Sn4Pb4CuAu (C2) by GGA-PBEsol -> density of states within about 0.2 eV of the Fermi level 0.442 states/eV per atom
Al3Rh (Pm-3m), [111] axis strained uniaxially by +1% by GGA-PBE -> density of states within about 0.2 eV of the Fermi level 0.327 states/eV per atom, mean Fermi velocity 6.016 10⁵ m/s, energy relative to the unstrained cell 0.513 meV/atom, uniaxial stress, positive in tension 1.102 GPa
Cu7InO4 (C2/m), (001) biaxial strain, ε∥ = +2.25%, ε⊥ = 0 by GGA-PBEsol -> mean distance to the nearest neighbour 1.900 Å, shortest distance from Cu to its first shell of neighbours 1.822 Å, longest distance from Cu to its first shell of neighbours 1.870 Å
Zn5S3Te2 (R3m), [11-20] axis strained uniaxially by -3% by DFT-LDA -> energy relative to the unstrained cell 5.613 meV/atom, uniaxial stress, positive in tension -2.728 GPa
CsCl-type YZn by MACE-MPA-0 (machine-learned potential) -> longitudinal speed of sound in a polycrystal 4.191 km/s, transverse speed of sound in a polycrystal 2.360 km/s, elastic Debye temperature 275.4 K; vs experiment: Debye temperature = 307 K (from the elastic constants, on a single crystal)
Pb2SO5 (C2/m), (001) biaxial strain, ε∥ = +2%, ε⊥ = 0 by r²SCAN -> mean distance to the nearest neighbour 1.794 Å, shortest distance from S to its first shell of neighbours 1.481 Å, longest distance from S to its first shell of neighbours 1.489 Å
Be2Cd2S3Te (P3m1) by DFT-LDA -> volume 20.5 Å³/atom
Al3Ga3P5As (Pmm2) by PET-MAD-S 1.6 (machine-learned potential) -> formation energy -0.61 eV/atom
CsRbAl2BrCl5 (Imm2) by TPSS -> calculated band gap 1.75 eV
Ga8P3As3Sb2 (Pm), applied [001]–[010] shear of +5.4% by PBE0@PBE (remark: doubtful: a single step from semilocal orbitals may not be sound here) -> calculated smallest direct gap 1.317 eV
Zr3C2 (P63/mmc) by GGA-PBE -> density of states within about 0.2 eV of the Fermi level 0.217 states/eV per atom
LiGaS2 (lithium gallium disulfide) (P-3m1), +1.5% biaxial strain parallel to (0001) by GGA-PBEsol -> volume 16.5 Å³/atom; vs experiment: unstrained LiGaS2 (Pna21): volume = 20.01 Å³/atom (diffraction)
Ag3VO4 (P-1), +2% biaxial strain in the (001) plane by PET-OMAD-S (machine-learned potential) -> energy relative to the unstrained cell 1.886 meV/atom, mean in-plane stress, positive in tension 1.088 GPa
cubic strontium titanium oxide, -3.6% biaxial strain parallel to (110) by GGA-PBE -> energy relative to the unstrained cell 39.12 meV/atom, mean in-plane stress, positive in tension -14.85 GPa
SnSi7 (P3m1), +1% biaxial strain parallel to (0001) by GGA-PBEsol -> volume 21.9 Å³/atom
In2Mg2O5 (C2/m) by GGA-PBE -> formation energy -2.00 eV/atom
NiFe4 (Fmmm), -1.5% biaxial strain parallel to (001) by DFT-LDA -> lattice constant a 2.766 Å, lattice constant b 3.779 Å, lattice constant c 19.46 Å, density 9.209 g/cm³, mean distance to the nearest neighbour 2.342 Å, shortest distance from Ni to its first shell of neighbours 2.342 Å
zinc-blende aluminum monophosphide by GGA-PBEsol -> calculated band gap 1.49 eV; vs experiment: band gap = 2.41 eV (adamantine, 300 K)
L11 AgPt (R-3m) by PET-OMat-S (machine-learned potential) -> bulk modulus 159 GPa
tetragonal lead titanium oxide (P4mm) by GGA-PBEsol -> calculated smallest direct gap 2.183 eV
Cu2TaNbS6 (Pmc21), +1.6% uniaxial strain along [010], other dimensions held by GGA-PBE -> hole mass (harmonic mean over directions) 4.027 m_e, energy relative to the unstrained cell 0.750 meV/atom, uniaxial stress, positive in tension 0.871 GPa
hexagonal trisodium antimonide (P63/mmc), P = 2 GPa by r²SCAN -> change in volume -7.694 %
Al2AsBi (P3m1) by PBE+D3(BJ) -> lowest optical phonon at the zone centre (negative if imaginary) 40.07 cm⁻¹
PtHfS2Se2 (P3m1), [1-100] axis strained uniaxially by +2% by PBE+D3(BJ) (remark: doubtful: the gap is so narrow that the bands may be inverted) -> mean electron effective mass 0.49 m_e
CdHf2 (I4/mmm) by PET-OMat-S (machine-learned potential) -> formation energy -0.09 eV/atom
CsTlCl3 (Pm-3m) by GGA-PBEsol -> calculated band gap 0.00 eV; vs experiment: CsTlCl3 (perovskite): optical gap = 2.5 eV (approximate value)
ZnCd2Se3 (P3m1) by GGA-PBE (remark: doubtful: it includes the strain energy of another functional's geometry) -> formation energy -0.61 eV/atom
Cr3AgO6 (C2/m) by PBE+U -> largest spin moment on one atom 2.930 μB
TiVNbCo9 (P4mm) by GGA-PBEsol -> density of states within about 0.4 eV of the Fermi level 1.173 states/eV per atom
Au2LiNaGe2 (Imm2), +1.6% biaxial strain parallel to (100) by GGA-PBEsol -> density of states within about 0.2 eV of the Fermi level 0.260 states/eV per atom, energy relative to the unstrained cell 1.828 meV/atom, mean in-plane stress, positive in tension 1.062 GPa
Sn2Au2CuMn3 (Amm2) by GGA-PBE -> longest distance from Au to its first shell of neighbours 3.101 Å
Al3GaZn2O8 (Cm) by MACE-MPA-0+D3(BJ) (machine-learned potential) -> bulk modulus 193 GPa